* delafossite CuGaO2 [R-3m], at 5 GPa: vdW-DF-cx cell volume per atom 11 Å^3/atom; vs lab value: CuGaO2 (R-3m) at ambient pressure: volume 11.32 Å³/atom (diffraction)
* In₃P₂Sb [Imm2]: PET-OMat-S (machine-learned potential) K0 49 GPa
* BeZnS2 [P3m1]: DFT-LDA me* 0.44 mₑ
* zinc aluminum telluride [I-4]: GGA-PBEsol unit-cell parameter a 5.966 Å, c lattice constant 11.79 Å, mass density 4.986 g/cm³, mean distance to the closest neighbouring atom 2.638 Å, average distance from Al to its 4 nearest neighbors 2.637 Å; vs lab value: a = 5.904, c = 12.05 Å (defect chalcopyrite, 298 K, structure assignment uncertain), density 4.95 g/cm³ (defect chalcopyrite, structure assignment uncertain)
* full-Heusler InNi₂Zr: PET-OMAD-S (machine-learned potential) K0 144 GPa
* ordered Cs₀.₅Rb₀.₅I [P4/mmm]: PET-OMAD-S (machine-learned potential) cell volume per atom 52 Å^3/atom
* ordered PbS₀.₅Se₀.₅ [P3m1]: r2SCAN meta-GGA cell volume per atom 29 Å^3/atom
* Al₃AsSb₂ [I-4m2]: PET-OMat-S (machine-learned potential) K0 54 GPa